First-principles data

compound, space group, case, method, remark, result, expt.
Zr2Ir, "I4/mcm, #140", (001) plane strained biaxially by -0.5%, PET-MAD-S 1.6 (machine-learned potential), -, elastic strain energy 0.918 meV per atom; mean biaxial stress (tension positive) -1.475 GPa, -
Fe, Fm-3m, -, PBEsol, doubtful, density of states within about 0.2 eV of the Fermi energy 1.631 states/eV per atom; mean magnitude of the group velocity on the Fermi surface 3.748 10⁵ m/s; Voigt–Reuss–Hill shear modulus 189.5 GPa; Hill-averaged Young's modulus 474.8 GPa; C11 472.0 GPa; C12 243.7 GPa, "Fe (Im-3m): shear modulus 82 GPa (polycrystal, electrolytic), Young's modulus 207 GPa (ingot iron)"
TiRu3O8, "C2/m, #12", -, MACE-MPA-0 (machine-learned potential), -, bulk modulus B_0 215 GPa, -
LaBiScAlO6, "I-4, #82", -, SevenNet-l3i5 (machine-learned potential), -, atomic volume 12.2 Å³ per atom, -
VSn3O8, "P2, #3", -, PET-OMat-S (machine-learned potential), -, atomic volume 11.8 Å³ per atom, -
MoPtS4, P2/m, -, PBE+D3(BJ), -, mean bond length between the Mo site and its 6 nearest neighbours 2.415 Å, -
HfRhGe, "P-62m, #189", -, PBEsol, -, enthalpy of formation -0.93 eV/atom, -
Ga2AlInAsSb3, "Cm, #8", -, r²SCAN+SOC, doubtful: it includes the strain energy of another functional's geometry, enthalpy of formation -0.27 eV/atom, -
clinopyroxene MgGeO3, "C2/c, #15", +2.4% [001] uniaxial strain, HSE06@PBE, -, "calculated direct gap E_g,dir 4.553 eV", "unstrained MgGeO3 (Pbca): optical gap 5.68 eV (polycrystal, 295 K, diffuse reflectance)"
Hf2TiNb2N5, "Immm, #71", -, LAK, doubtful: it includes the strain energy of another functional's geometry, enthalpy of formation -1.49 eV/atom, -
Pt2CuAl5, Pm, -, TPSS, -, density of states within about 0.2 eV of the Fermi energy 0.300 states/eV per atom, -
Sc3InAl2N6, "C2, #5", -, r²SCAN, -, electron effective mass 0.49 m₀, -
Ge3Si3N8, "Pm, #6", +1% [001] uniaxial strain, PBE, -, a 7.868 Å; b 3.014 Å; c-axis length 7.979 Å; density 4.209 g cm⁻³; mean nearest-neighbor separation 1.782 Å; minimum distance from N to its nearest neighbors 1.748 Å, -
Ta2W2Mo, "Fmm2, #42", "uniaxial ε_[001] = -2.4%, ε_⊥ = 0", PBEsol, -, "density of states within about 0.2 eV of the Fermi energy 0.526 states/eV per atom; elastic strain energy 12.90 meV per atom; σ (uniaxial, tension positive) -10.65 GPa", -
Al8P2As3Sb3, "P3m1, #156", "uniaxial ε_[0001] = +2.4%, ε_⊥ = 0", HSE06@PBE, -, calculated band-gap energy 0.89 eV, -
CdS, "P63mc, #186", -, LDA, -, "calculated direct gap E_g,dir 1.183 eV", "CdS (cubic, F-43m): band gap 2.5 eV (298 K)"